monoclinic CdZn4Se3Te2 (space group Cm), (001) plane strained biaxially by +1.6% | Stillinger-Weber (force field) | volume per atom 26.3 Å³ per atom
HfTiVSe6 (space group P3m1) | SevenNet-l3i5 (machine-learned potential) (remark: doubtful: it includes the strain energy of another functional's geometry) | formation energy from the elements -1.00 eV atom⁻¹
monoclinic LuGa3C3 (space group Cc) | DFT-r2SCAN | ⟨d⟩ from the Ga site to its 3 NNs 2.044 Å
IrCo8 (space group I4/mmm), at 16 GPa | PET-OMat-S (machine-learned potential) | volume per atom 10.1 Å³ per atom
monoclinic Ni3Si4 (space group C2/m), (010) biaxial strain, ε_∥ = +2.4%, ε_⊥ = 0 | SG4 | D(E) averaged from about 0.2 eV below to about 0.2 eV above E_F 0.341 states/eV per atom
orthorhombic Cs4AuH3 (space group Fmmm) | DFT-HSE06 | calculated energy gap 2.47 eV
cubic Co7In (space group Fm-3m) | DFT (LDA) | D(E) averaged from about 0.2 eV below to about 0.2 eV above E_F 1.600 states/eV per atom | spin polarization near the Fermi level -69.27 % | maximum atom-resolved spin moment 1.500 μB
Ti2CuAl2 (space group R3m) | DFT-PBEsol (remark: doubtful) | cell parameter along the c axis 32.80 Å
tetragonal Nb2Mo2AgCu3 (space group P4mm), (001) plane strained biaxially by +1.6% | DFT-PBEsol | D(E) averaged from about 0.2 eV below to about 0.2 eV above E_F 0.759 states/eV per atom | strain energy per atom 7.095 meV per atom | ⟨σ_∥⟩ (tension positive) 4.929 GPa
Zr3PdNiCuAl3 (space group P-6) | DFT-PBEsol | bulk modulus B_0 142 GPa
orthorhombic HI (space group Pnma) | PET-OMat-S+D3(BJ) (machine-learned potential) | formation energy from the elements -0.23 eV atom⁻¹
orthorhombic Cs2PtBi2 (space group Cmcm), at the lattice parameters of Cs2PtSb2 | LC-ωPBE | calculated energy gap 4.91 eV
VAu2 (space group P6/mmm) | DFT-PBEsol (remark: not the ground state; doubtful) | D(E) averaged from about 0.2 eV below to about 0.2 eV above E_F 0.686 states/eV per atom | average Fermi velocity 3.050 10⁵ m/s | polycrystalline shear modulus in the Voigt-Reuss-Hill approximation 49.08 GPa | VRH Young's modulus 135.8 GPa | C11 290.8 GPa | C12 211.2 GPa
ZrVSi (space group P-62m) | DFT-HSE06 (remark: doubtful) | volume per atom 16.7 Å³ per atom [measured: ZrVSi (P4/nmm): volume = 16.41 Å³/atom (diffraction)]
tetragonal Al4W5 (space group I4/mmm) | DFT-PBEsol (remark: doubtful: the cell is unstable against strain in DFT) | C11 172.2 GPa | C12 263.9 GPa | C13 168.4 GPa | C33 287.7 GPa | C44 134.5 GPa
tetragonal TaCoRh6 (space group P4/mmm) | DFT-r2SCAN | formation energy from the elements -0.28 eV atom⁻¹
rhombohedral CdSnO3 (space group R32) | DFT-PBEsol | volume per atom 13.0 Å³ per atom
orthorhombic Sc5Sb (space group Cmmm), at the lattice parameters of Ti5Sb | DFT-r2SCAN | avg. NN distance r_NN 2.841 Å | ⟨d⟩ from the Sc site to its 12 NNs 2.933 Å
C12H16CdN2O8 (space group C2/m), at 1.5 GPa | HSE06+D3(BJ) | volume per atom 8.9 Å³ per atom [measured: C12H16CdN2O8 (C2/m) at ambient pressure: volume = 9.86 Å³/atom (293 K, diffraction)]
orthorhombic HgBe2SeTe2 (space group C222) | DFT-HSE06 | volume per atom 22.2 Å³ per atom
Pb2V3O8 (space group C2/m), on the lattice of Pb2Ti3O8 | DFT-PBEsol | magnetic moment per atom 0.23 μ_B/atom
CoPd4 (space group I4/m), no spin | TM (remark: doubtful: it includes the strain energy of another functional's geometry) | energy relative to the ferromagnetically initialized state 752.2 meV per Co atom
trigonal LaHfSbO6 (space group P312) | DFT-PBEsol | C33 149.7 GPa | C44 57.88 GPa | Poisson's ratio (Voigt–Reuss–Hill average) 0.323 | longitudinal sound speed in the polycrystalline material 5.525 km/s | polycrystalline shear wave velocity 2.826 km/s | θ_D^el 388.8 K
Hf3NbCu4 (space group P4/mmm) | DFT-r2SCAN (remark: doubtful) | volume per atom 16.2 Å³ per atom